Calculated properties

crystal; symmetry; case; functional; remark; result; measured
tetragonal MgAgCu2(100) surface; I4/mmm; 9.6 Å thick film; r²SCAN+SOC; -; surface formation energy 1.20 J m⁻²; -
beta-magnesium molybdate; -; Pd on the Mg site (site 1 of 2), on 1 of 4 sublattice sites; PBEsol+SOC; -; calculated HOMO-LUMO gap 0.603 eV; -
V7Rh; Im-3m; -; WC; -; density of states within about 0.4 eV of the Fermi energy 1.261 states/eV per atom; -
monoclinic WMo2Al8(100) surface; C2/m; 13.5 Å thick film; DFT (PBEsol); -; density of states within about 0.2 eV of the Fermi energy 0.492 states/eV per atom; -
BaCaC2O6; P21/m; B substituting for C (site 2 of 2), 1 in 8; DFT-LDA; -; "total spin magnetic moment of the cell 0.995 μB; largest on-site spin moment 0.405 μB"; -
cubic vanadium; Im-3m; -; r²SCAN+rVV10; -; calculated band-gap energy 0.00 eV; band gap 0 eV (a metal, no gap)
tetragonal MgLa2Al; P4/mmm; -; vdW-DF-cx; -; "density of states within about 0.2 eV of the Fermi energy 0.969 states/eV per atom; mean Fermi speed 2.513 10⁵ m/s"; -
rhombohedral CoPd(0001) surface; R-3m; 8.4 Å thick film; GAM; -; "density of states within about 0.2 eV of the Fermi energy 1.067 states/eV per atom; electron spin polarization in an energy window around EF -63.53 %; largest on-site spin moment 1.965 μB"; -
monoclinic SrFeN2; P2_1/c; -; N12; doubtful: it includes the strain energy of another functional's geometry; formation energy from the elements -0.31 eV/atom; -
orthorhombic SrCuO2; -; Ca on the Sr site, on 1 of 8 sublattice sites; r2SCAN meta-GGA; -; substitution energy E_sub -0.06 eV; -
tetragonal Ca3Pd2Ag; P4/mmm; Mg on the Ag site, on 1 of 4 sublattice sites; HISS; -; density of states within about 0.4 eV of the Fermi energy 0.322 states/eV per atom; -
tetragonal Hf2VPt; P4/mmm; -; DFT (PBEsol); -; average volume per atom 17.3 Å^3/atom; -
monoclinic Sc6Se2S3; C2/m; Cl on the S site (site 2 of 2), on 1 of 9 sublattice sites; optB88-vdW; doubtful: it includes the strain energy of another functional's geometry; substitution energy E_sub 1.69 eV; -
tetragonal Ti2PdZn; I4/mmm; -; PET-MAD-S 1.6 (machine-learned potential); -; average volume per atom 15.3 Å^3/atom; -
trigonal Ti3Pt2NiSi3(11-20) surface; P3m1; 8.1 Å thick film; r²SCAN+rVV10; -; ionization potential 4.30 eV; -
InAl3As2Sb2; Cmm2; neutral Sb-on-In antisite, 32-atom cell, from the pure elements; DFT (PBEsol); -; energy of formation 1.44 eV; -